Calculated properties

crystal & space group & case & experiment & theory & remark & result \\
\hline
K-In compound KIn2 & Imma & - & - & HISS & - & DOS near EF (about ±0.2 eV) 0.518 states/eV per atom \\
Pt-Au compound PtAu & P6_3/mmc & - & Au0.5Pt0.5 (alloy): resistivity 43.5 μΩ cm (quenched single-phase solid solution, approximate maximum near 50% Au) & r²SCAN & - & phonon contribution to the basal-plane electrical resistivity at 300 K 5.839 μΩ cm; phonon-limited electrical resistivity ρc at 300 K 5.546 μΩ cm; λ 0.260; electron mean free path λ (300 K) 17.46 nm \\
PbCaSeO6 & P312 & - & - & LDA & doubtful: it includes the strain energy of another functional's geometry & enthalpy of formation -1.63 eV per atom \\
SiSn & P3m1 & +1.2% biaxial strain in the (10-10) plane & - & GFN1-xTB (tight binding) & - & total energy per atom referenced to zero strain 2.072 meV atom⁻¹; average in-plane stress (σxx + σyy)/2 (tensile > 0) 1.081 GPa \\
Zn3Hg2Se4Te & R3m & +1% biaxial strain in the (0001) plane & - & r²SCAN & - & unit cell dimension a 4.251 Å; lattice constant c 51.55 Å; ρ_calc 6.428 g/cm^3; mean nearest-neighbour distance 2.547 Å; distance from mercury to the closest atom in its first coordination shell 2.648 Å; longest center-to-vertex distance in the Hg coordination polyhedron 2.663 Å \\
SrMgIrGa & R3m & on the lattice of SrMgNiGa & - & HSE12 & - & DOS near EF (about ±0.2 eV) 0.474 states/eV per atom \\
SnCa2GeSe4 & P2/m & - & - & LDA & - & electron effective mass m* 0.20 m₀ \\
HfNCl & R-3m & - & highest zone-centre phonon 633 cm⁻¹ (Raman spectroscopy) & r²SCAN & without LO-TO splitting & top zone-centre optical mode 627 cm^-1 \\
Ti3TaN (titanium tantalum nitride) & Pm-3m & - & - & SG4 & - & lowest zone-centre optic mode frequency (negative when imaginary) 187.2 cm^-1 \\
TiTaGaC (titanium tantalum gallium carbide) & P-3m1 & +3% biaxial strain in the (0001) plane, other dimensions held & - & r²SCAN & - & lowest zone-centre optic mode frequency (negative when imaginary) 72.35 cm^-1 \\
Sn2CGe & P-4m2 & - & - & r2SCAN+SOC & doubtful: it includes the strain energy of another functional's geometry & enthalpy of formation 0.58 eV per atom \\
PbSc2S4 (lead scandium sulfide) & R-3m & - & - & LDA & - & electron effective mass m* 2.00 m₀ \\
Ca-Ag-Ga compound CaAg5Ga & I-4m2 & - & - & GGA-PBEsol & - & elastic constant C33 158.2 GPa; elastic constant C44 14.82 GPa; ν_VRH 0.394; vL (polycrystal) 3.693 km s⁻¹; vt (polycrystal) 1.543 km s⁻¹; Debye temperature from elastic wave velocities 196.4 K \\
Sr2CdO3 & Immm & - & - & GGA-PBEsol & - & vt (polycrystal) 2.621 km s⁻¹; Debye temperature from elastic wave velocities 346.3 K \\
Pd2AuAgSr2Si4 & C222 & - & - & r²SCAN & - & lowest zone-centre optic mode frequency (negative when imaginary) 60.12 cm^-1 \\
La-Ag-Zn-In compound La2Ag4Zn3In & Amm2 & - & - & GGA-PBEsol & - & average volume per atom 21.2 Å3/atom \\
DyIrSi3 (dysprosium iridium silicide) & I4mm & - & ordered moment 8.7 μB (for Dy, average moment, incommensurate modulated structure, 161Dy Mossbauer) & PBEsol+U+SOC & - & DOS near EF (about ±0.2 eV) 0.402 states/eV per atom; maximum atom-resolved spin moment 4.827 μ_B; magnitude of the largest atomic orbital magnetic moment 1.290 μ_B \\
Sr-Pt-Zn compound Sr2PtZn & R3m & - & - & r²SCAN & - & enthalpy of formation -0.65 eV per atom \\
Cu2InGaS4 (copper indium gallium sulfide) & I-4 & - & - & TASK & - & calculated VBM–CBM gap 1.39 eV \\
Ga3InP3As & P3m1 & - & - & PET-OMat-S (machine-learned potential) & - & average lattice thermal conductivity at 300 K 29.85 W/mK; lattice contribution to the thermal conductivity normal to the c axis at 300 K 32.34 W/mK; κph ∥ c at 300 K 24.86 W/mK; Tr(κL)/3 at 300 K with zero isotopic mass variance 30.47 W/mK \\
CuAlF6 & R-3 & - & - & r²SCAN & - & lowest zone-centre optic mode frequency (negative when imaginary) 162.4 cm^-1 \\
zinc-blende SiGe & - & - & - & GGA-PBEsol & - & average volume per atom 21.3 Å3/atom \\
La2Te2S & R-3m & - & - & vdW-DF2 & - & lowest zone-centre optic mode frequency (negative when imaginary) 45.02 cm^-1 \\
CdHgZn3Te5 (cadmium mercury zinc telluride) & R3m & - & - & GGA-PBEsol & - & enthalpy of formation -0.32 eV per atom \\
InPO4 & I4_1/amd & - & - & GGA-PBEsol & - & lowest zone-centre optic mode frequency (negative when imaginary) 97.88 cm^-1; one-third of the trace of the high-frequency dielectric tensor 3.532; average lattice thermal conductivity at 300 K 6.686 W/mK; lattice contribution to the thermal conductivity normal to the c axis at 300 K 5.799 W/mK; κph ∥ c at 300 K 8.459 W/mK; Tr(κL)/3 at 300 K with zero isotopic mass variance 6.694 W/mK \\
Ba2Sr2Bi2O (barium strontium bismuth oxide) & I4/mmm & - & - & PBEsol+D3 & - & enthalpy of formation -1.57 eV per atom \\
Ti-Mo compound TiMo2 & Cmcm & - & - & GGA-PBEsol & - & electrical resistivity at 300 K 13.1 μΩ cm \\
Li5CuO4 (lithium copper oxide) & C2/m & - & - & GW (G0W0@HSE06) & - & calculated VBM–CBM gap 4.27 eV \\
LiCl2 & P-1 & - & - & GGA-PBEsol & - & lowest zone-centre optic mode frequency (negative when imaginary) 51.89 cm^-1; one-third of the trace of the high-frequency dielectric tensor 3.266; directionally averaged long-wavelength refractive index 1.807 \\
PdSnTe4 (palladium tin telluride) & C2/m & - & - & rev-vdW-DF2 & without LO-TO splitting & top zone-centre optical mode 182 cm^-1 \\
CdGa2O4 (cadmium gallium oxide) & P-42m & -1.2% biaxial strain in the (001) plane & - & r2SCAN+D4 & - & average volume per atom 13.7 Å3/atom \\
Fe2Se3 (iron selenide) & R-3c & - & - & r²SCAN & - & average volume per atom 16.2 Å3/atom \\